C$_{14}$H$_4$Br$_{10}$ in #2, P = 3 GPa / DD-RSH-CAM / computed band gap 4.45 eV
orthorhombic AgCNS / DFT-PBEsol / hole mass (harmonic mean over directions) 0.772 m_e
InHgCsCl$_6$ in #149 / PET-OMat-S (machine-learned potential) / lowest optical phonon at the zone centre (negative if imaginary) 35.06 cm⁻¹
HfSi$_6$C$_3$Ge$_4$ in #8 / SevenNet-0 (machine-learned potential) / formation energy 0.02 eV per atom
SrGe$_2$Br$_6$ in #12 / r²SCAN+rVV10 / mean electron effective mass 0.62 electron masses
Al$_3$Mn$_2$RhHf$_3$ in #189 / MACE-MPA-0 (machine-learned potential) (remark: doubtful: it relaxed to a cell whose proportions differ from the given one's by over 8%) / bulk modulus 114 GPa
SiH$_4$ (silane) in #217 / rVV10 / elastic constant C11 6.59 GPa / elastic constant C12 6.34 GPa / elastic constant C44 7.50 GPa / shear modulus (Hill average) 2.20 GPa / Young's modulus (Hill average) 5.83 GPa
AlIn$_3$P$_2$Sb$_2$ in #38, [100] axis strained uniaxially by +2% / DFT (LDA) / computed band gap 0.00 eV
NbSiC$_2$ in #156 / DFT-r2SCAN / formation energy -0.07 eV per atom
Se (selenium) in #20, under uniaxial strain of +1% in the [100] direction, other dimensions fixed / rev-vdW-DF2 / computed smallest direct gap 1.253 eV [experiment: unstrained Se (P3221): smallest direct gap 1.95 eV (at an unstated temperature)]
As$_2$PTe$_3$ in #8 / rVV10 / formation energy 0.09 eV per atom
21H-SiC in P3m1, -3% biaxial strain in the (0001) plane / DFT-r2SCAN / lattice constant a 2.986 Å / lattice constant c 53.17 Å / density 3.405 g/cm³ / mean distance to the nearest neighbour 1.843 Å / shortest distance from C to its first shell of neighbours 1.842 Å / longest distance from C to its first shell of neighbours 1.884 Å [experiment: unstrained SiC (19H, P3m1): a = 3.08, c = 47.85 Å; unstrained SiC (phase not stated): density 3.18 g/cm³ (ceramic, sintered)]
Ta$_3$Hf$_2$Cr$_3$C$_8$ in #10 / PET-OMat-S (machine-learned potential) / lowest optical phonon at the zone centre (negative if imaginary) -91.91 cm⁻¹
AgAu$_4$La in #216 / PET-OMat-S (machine-learned potential) / bulk modulus 100 GPa
BaZn2As2 in P-3m1 / revTPSS / volume 23.7 Å³ per atom [experiment: BaZn2As2 (Pnma): volume 23.19 Å³/atom (diffraction)]
monoclinic benzene (C$_6$H$_6$), P = 2 GPa / r²SCAN+D3(BJ) / computed band gap 4.24 eV
Zn$_4$Ru$_4$MgLi$_3$ in #8 / vdW-DF3-opt1 / density of states within about 0.4 eV of the Fermi level 0.502 states/eV per atom
AlGaCu$_2$O$_4$ in #164, -0.8% isotropic strain within the (0001) plane / optB88-vdW / mean electron effective mass 0.53 electron masses
Ni in Fm-3m / DFT-PBEsol / bulk modulus 226 GPa [experiment: bulk modulus 186 GPa (300 K)]
Pt$_2$Pb$_2$SSe$_3$ in #99 / BEEF-vdW / computed band gap 0.00 eV
MgMnTeO6 in P312, at 4 GPa / mTASK (remark: not the ground state) / largest spin moment on one atom 3.086 μB
Mo2SSe3 in P-1 / rev-vdW-DF2 / formation energy -0.65 eV per atom
SnPd$_3$ in #194 / DFT-PBEsol / computed band gap 0.00 eV
CrCu3 in Pm-3m / DFT-PBEsol (remark: not the ground state) / volume 12.2 Å³ per atom